* Ba$_2$La$_2$MnO$_6$ (I4/mmm), -1.5% uniaxial strain along [110]: PW91 (remark: doubtful) D(E) averaged from about 0.4 eV below to about 0.4 eV above E$_F$ 0.198 states/eV per atom, DOS spin polarization near E$_F$ -31.98 %
* Ti2W2RuCu3 (I4mm): DFT (PBE) average volume per atom 14.5 Å³ per atom
* KLaSiS$_4$ (P2$_1$/m), -1.2% biaxial strain in the (001) plane: r2SCAN meta-GGA lattice parameter a 6.532 Å, b-axis lattice constant 6.538 Å, cell length c 8.783 Å, ρ 3.098 g/cc, average nearest-neighbor distance ⟨d$_{NN}$⟩ 2.387 Å, shortest center-to-vertex distance in the Si coordination polyhedron 2.094 Å; vs experiment: unstrained KLaSiS4 (monoclinic): density 3.127 g/cm³ (single crystal, from X-ray cell)
* chalcopyrite MgSiN$_2$, +1.6% uniaxial strain along [001]: HSE06 hybrid DFT computed minimum vertical band gap 4.964 eV; vs experiment: MgSiN2 (Pna21): smallest direct gap 6.35 eV (film, optical transmittance)
* SrEuRu4Al6 (P6/mmm): MACE-MPA-0 (machine-learned potential) lowest ω$_{opt}$(Γ) (< 0 if imaginary) -56.91 cm-1
* BeSO$_4$ (I$\bar{4}$), at 8 GPa: DFT (PBEsol) computed VBM–CBM gap 7.29 eV
* BiSbSe$_3$ (Immm): DFT-LDA D(E) averaged from about 0.2 eV below to about 0.2 eV above E$_F$ 0.530 states/eV per atom
* GeSi$_2$ (P3m1), +2% uniaxial strain along [0001], other dimensions held: r2SCAN meta-GGA CBM effective mass 0.28 m0
* ZnAl$_2$Te$_4$, 2D slab: MS2 (remark: doubtful) electron work function 3.37 eV
* Pb$_2$GeSn (R3m): r2SCAN meta-GGA D(E) averaged from about 0.2 eV below to about 0.2 eV above E$_F$ 0.175 states/eV per atom, mean Fermi speed 6.631 10⁵ m/s
* As$_2$O$_2$ClBr, 2D slab: DFT (PBEsol) electron affinity 4.21 eV
* MnFePtCo$_5$ (Pmmm), -2% uniaxial strain along [010]: DFT (PBE) maximum distance from Pt to its first-shell neighbors 2.619 Å, mean ε$_{trans}$ 0.643 %
* LiCr$_3$O$_8$ (Pnnm), -1% uniaxial strain along [001]: DFT (PBEsol) (remark: not the ground state) total magnetic moment per atom 0.25 Bohr magnetons per atom
* antiperovskite Ca3SnO (Pm-3m): r2SCAN meta-GGA ρ 3.765 g/cc, average nearest-neighbor distance ⟨d$_{NN}$⟩ 2.613 Å, lattice parameter a 4.827 Å, mean distance d$_{avg}$ of the 12 nearest atoms from the Sn site 3.413 Å; vs experiment: a = 4.83 Å (cubic antiperovskite)
* Ni$_2$GeSi (Pmm2), +1% biaxial strain in the (001) plane: DFT (PBEsol) (remark: doubtful) ΔE vs. the undeformed cell 2.223 meV atom⁻¹
* Sn$_2$WTeS$_8$ (Pmm2): DFT (PBEsol) (remark: doubtful: the cells may differ in a second way, such as a distortion that only some of them made, so their differences needn't come from the stated change) heat of formation -0.13 eV atom⁻¹